Pt12 W1(001) slab (space group No. 204), slab thickness = 11.1 Å / r2SCAN / computed E_gap 0.00 eV
Gd1 K1 S2 (space group No. 166) / HSE06 / computed E_gap 2.95 eV [experiment: Gd1 K1 S2 (R-3m): band gap = 3.76 eV (doped, band edge in photoluminescence excitation)]
Cr1 V5 W4 (space group No. 123) / HSE06 / computed E_gap 0.00 eV
NaCl-type stannous selenide(110) slab, slab thickness = 10.5 Å / HSE03 / computed E_gap 0.00 eV [experiment: bulk SnSe (layered orthorhombic, Pnma): band gap = 0.86 eV (298 K)]
B1 Rh2(010) slab (space group No. 62), slab thickness = 7.5 Å / r2SCAN / computed E_gap 0.00 eV
Co1 Mg1 Sn1 (space group No. 129) / vdW-DF-cx+SOC / computed E_gap 0.00 eV
Hf1 N2 Ti2(010) slab (space group No. 71), slab thickness = 8.2 Å / PBEsol / computed E_gap 0.00 eV
Bi1 Nb4 Sb3 Zr4 (space group No. 38) / PBEsol / computed E_gap 0.00 eV
Cd1 Hg2 S1 Te2(100) slab (space group No. 44), slab thickness = 8.9 Å / HISS+SOC / computed E_gap 1.37 eV
Sr2Cu2SiGe3 (space group Pm) / PBEsol / computed E_gap 0.00 eV
Cl4 Cu3 Li1 (space group No. 121) / r2SCAN0 / computed E_gap 3.92 eV
Mo3 Nb2 Se10 (space group No. 8), 2D form, 1 monolayer / r2SCAN / computed E_gap 0.27 eV
Au2 K2 Te4 Th1(100) slab (space group No. 12), slab thickness = 8.1 Å / revTPSS / computed E_gap 0.57 eV
IrGeSe (space group P21) / HSE12s / computed E_gap 1.32 eV
Al4 Ir1 Rh2 (space group No. 65) / HSE06 / computed E_gap 0.00 eV
I1 N1 U1 (space group No. 129), 2D form, 2L / HISS (remark: doubtful) / computed E_gap 2.38 eV
Al3 La1 Sc2(110) slab (space group No. 123), slab thickness = 9.8 Å / r2SCAN+SOC / computed E_gap 0.00 eV
S1 Se5 Sn2 Zr1 (space group No. 8) / HSE06+D3 / computed E_gap 1.02 eV
Cr1 Pt5(010) slab (space group No. 65), slab thickness = 17.5 Å / HSE06 / computed E_gap 0.00 eV
Cr1 Cu2 S4 (space group No. 111), 2D form, 2L / r2SCAN+rVV10 / computed E_gap 0.43 eV
Hf6 Ni1 Se2 (space group No. 189) / HSE06 / computed E_gap 0.00 eV
Pd8Cu (space group I4/mmm) / HISS / computed E_gap 0.00 eV
silver monochloride(11-20) slab (space group No. 160), slab thickness = 6.3 Å / HSE12 / computed E_gap 3.69 eV [experiment: bulk AgCl (Fm-3m): band gap = 3.0 eV]
SrAuSbSe3 (space group P21/m), (010) surface, 4.0 Å film / HISS (remark: doubtful) / computed E_gap 0.20 eV
Pb1 Yb1 Zn1(10-10) slab (space group No. 186), slab thickness = 16.3 Å / LDA (remark: 4f levels left out) / computed E_gap 0.00 eV
ZrTeSe4 (space group C2/m), sheet, 2 layers / rVV10 / computed E_gap 0.77 eV
N2 Ta1 Y1(010) slab (space group No. 62), slab thickness = 6.4 Å / HSE06 / computed E_gap 0.00 eV
As1 In5 Sb4(100) slab (space group No. 82), slab thickness = 10.2 Å / HSE06 (remark: doubtful: the cells may differ in a second way, such as a distortion that only some of them made, so their differences needn't come from the stated change) / computed E_gap 1.27 eV
Bi5 S1 Sb1 Te8 (space group No. 8) / PBE0 / computed E_gap 1.41 eV
Ba1 Cu2 Rh1, thin film exposing the (11-20) face, ca. 8 Å thick, in the ordered crystal's own setting / HSE06 / computed E_gap 0.00 eV
Ge2 Ni2 Rh1 Sc3 Si1 (space group No. 38) / LAK / computed E_gap 0.00 eV
Al1 Ge1 P1 Sr2 (space group No. 11) / PBEsol / computed E_gap 0.15 eV